1. ordered In₀.₂₅Al₀.₇₅P₀.₇₅As₀.₂₅ [No. 38]: DFT (r2SCAN) a-axis lattice constant 3.972 angstrom, b-axis length 7.975 angstrom, lattice parameter c 11.25 angstrom, ρ_calc 3.389 g/cm^3, average nearest-neighbor distance 2.413 angstrom, shortest As nearest-neighbour distance 2.412 angstrom
2. NbSnS2Se2 [P-3m1], -1.2% biaxial strain in the (0001) plane: r2SCAN+D3(BJ) a-axis lattice constant 3.540 angstrom, lattice parameter c 12.20 angstrom, ρ_calc 5.438 g/cm^3, average nearest-neighbor distance 2.573 angstrom, shortest Nb nearest-neighbour distance 2.607 angstrom, longest Nb–X distance (X = first-shell neighbor) 2.607 angstrom
3. SrTiF5 [C2/c], at 1.5 GPa: DFT (r2SCAN) a-axis lattice constant 9.376 angstrom, b-axis length 6.759 angstrom, lattice parameter c 7.861 angstrom, ρ_calc 3.385 g/cm^3, average nearest-neighbor distance 2.011 angstrom, shortest Sr nearest-neighbour distance 2.386 angstrom
4. VRuIrGa [F-43m], at 4.5 GPa: DFT (r2SCAN) a-axis lattice constant 5.980 angstrom, ρ_calc 12.86 g/cm^3, average nearest-neighbor distance 2.589 angstrom, shortest V nearest-neighbour distance 2.589 angstrom, longest V–X distance (X = first-shell neighbor) 2.589 angstrom, volume change -1.666 %
5. pyrochlore scandium pyrosilicate, at 4 gigapascals: hybrid DFT (HSE06) a-axis lattice constant 9.225 angstrom, ρ_calc 4.367 g/cm^3, average nearest-neighbor distance 1.831 angstrom, shortest Sc nearest-neighbour distance 1.997 angstrom, longest Sc–X distance (X = first-shell neighbor) 1.997 angstrom, volume change -1.427 % [expt.: Sc2Si2O7 (Fd-3m) at ambient pressure: a = 9.287 Å (powder, X-ray diffraction); Sc2Si2O7 (pyrochlore, Fd-3m) at ambient pressure: density 4.28 g/cm³]
6. ordered CdS₀.₂Se₀.₈ [No. 160]: hybrid DFT (HSE06) a-axis lattice constant 4.306 angstrom, lattice parameter c 52.80 angstrom, ρ_calc 5.346 g/cm^3, average nearest-neighbor distance 2.624 angstrom
7. Sr₂Ag₂AsPO₈ [No. 38], uniaxial strain ∥ [010]: +1%: DFT (r2SCAN) a-axis lattice constant 7.142 angstrom, b-axis length 6.043 angstrom, lattice parameter c 9.533 angstrom, ρ_calc 5.044 g/cm^3, average nearest-neighbor distance 1.841 angstrom, shortest Ag nearest-neighbour distance 2.286 angstrom
8. Ba₂Nb₂O₇ [No. 12], uniaxial strain ∥ [010]: +3%: DFT (r2SCAN) a-axis lattice constant 7.931 angstrom, b-axis length 10.82 angstrom, lattice parameter c 5.396 angstrom, ρ_calc 4.208 g/cm^3, average nearest-neighbor distance 1.993 angstrom, shortest O nearest-neighbour distance 1.827 angstrom
9. cubic BaFeO3 [Pm-3m]: DFT (r2SCAN) a-axis lattice constant 3.939 angstrom, ρ_calc 6.552 g/cm^3, average nearest-neighbor distance 2.133 angstrom, mean Ba–neighbor distance (12 nearest neighbors) 2.785 angstrom [expt.: a = 3.97 Å (cubic perovskite, powder); BaFeO3 (perovskite type): density 6.303 g/cm³ (X-ray cell volume)]
10. Ir₂PtNiAl₂ [No. 99]: DFT (r2SCAN) a-axis lattice constant 2.921 angstrom, lattice parameter c 9.346 angstrom, ρ_calc 14.41 g/cm^3, average nearest-neighbor distance 2.513 angstrom, mean Ni–neighbor distance (13 nearest neighbors) 2.662 angstrom
11. Sc₂AlN₃ [No. 139], -1% isotropic strain within the (001) plane: hybrid DFT (HSE06) a-axis lattice constant 3.080 angstrom, lattice parameter c 13.08 angstrom, ρ_calc 4.255 g/cm^3, average nearest-neighbor distance 2.100 angstrom, shortest Sc nearest-neighbour distance 2.119 angstrom, longest Sc–X distance (X = first-shell neighbor) 2.339 angstrom
12. YTiGe [No. 129]: DFT (r2SCAN) a-axis lattice constant 4.056 angstrom, lattice parameter c 7.659 angstrom, ρ_calc 5.521 g/cm^3, average nearest-neighbor distance 2.824 angstrom, mean Ge–neighbor distance (9 nearest neighbors) 2.895 angstrom [expt.: a = 4.049, c = 7.63 Å (diffraction)]